Formula; Symmetry; System; Functional; Result; measured
CaGeO3 perovskite; Pnma; -; LDA; "unit-cell parameter a 5.249 Å; cell length b 7.373 Å; cell length c 5.200 Å"; a = 5.269, b = 7.445, c = 5.261 Å (diffraction, on the paper's own axes)
CoFe2O4; Imma; -; HSE06; "isotropic modulus of rigidity 75.2 GPa; orientation-averaged Young's modulus 200 GPa; Poisson's ratio (polycrystalline average) 0.329"; CoFe2O4 (Fd-3m): Poisson's ratio 0.307 (polycrystal, 95% dense, ultrasonic longitudinal and transverse speeds)
CaWO4; I41/a; -; B3LYP; "unit-cell parameter a 5.308 Å; cell length c 11.543 Å"; a = 5.249, c = 11.374 Å (scheelite)
double perovskite Cs2NaBiCl6; -; r2SCAN+rVV10 optimized structure; G0W0 from PBE; calculated E_gap 5.88 eV; optical gap 3.42 eV (UV-vis absorption)